Calculated properties

TiNbVSi6 (P2) | DFT-PBE | mean atomic volume 14 A^3/atom
Ba2TiNbO6 (P4/mmm), +1% uniaxial strain along [100] | SevenNet-0 (machine-learned potential) | mean atomic volume 14 A^3/atom
hafnium zirconium niobium nitride (Hf2Zr2NbN5) (R3m), -4.5% biaxial strain in the (0001) plane | SevenNet-0 (machine-learned potential) | mean atomic volume 11 A^3/atom
TbCo2Ni3 (Cmmm), +1% biaxial strain in the (100) plane | DFT-PBEsol | mean atomic volume 13 A^3/atom
In2AlN2Sb (P3m1) | PET-OMat-S (machine-learned potential) | mean atomic volume 19 A^3/atom
Ga3As2Sb (P3m1) | DFT-PBE | mean atomic volume 26 A^3/atom
intermetallic NdLaCo10 (Pmmm), -0.5% biaxial strain in the (100) plane | DFT-PBE | mean atomic volume 14 A^3/atom
Mg6TeS2Se3 (C2) | PET-OMAD-S (machine-learned potential) | mean atomic volume 26 A^3/atom
hafnium molybdenum nitride (HfMo3N4) (P-3m1), -4.5% biaxial strain in the (0001) plane | DFT-PBEsol | mean atomic volume 10 A^3/atom
cadmium mercury sulfide (Cd3HgS4) (P-43m) | Stillinger-Weber (force field) | mean atomic volume 25 A^3/atom
intermetallic CoCu (P3m1), +1% biaxial strain in the (0001) plane | PET-OMat-S (machine-learned potential) | mean atomic volume 11 A^3/atom
Pb2MgSeTe2 (I4mm) | DFT-PBE | mean atomic volume 31 A^3/atom
SiGe (I-4m2) | LAK | mean atomic volume 22 A^3/atom
cobalt titanium fluoride (CoTiF6) (Fm-3m), -4.5% biaxial strain in the (001) plane | MACE-MPA-0 (machine-learned potential) (remark: not the ground state) | mean atomic volume 14 A^3/atom
MoReS2Se2 (P-6m2) | PBE+D3(BJ) | mean atomic volume 18 A^3/atom
thenardite (sodium sulfate) | DFT-PBEsol | mean atomic volume 13 A^3/atom; vs experimental value: volume = 12.67 Å³/atom (diffraction)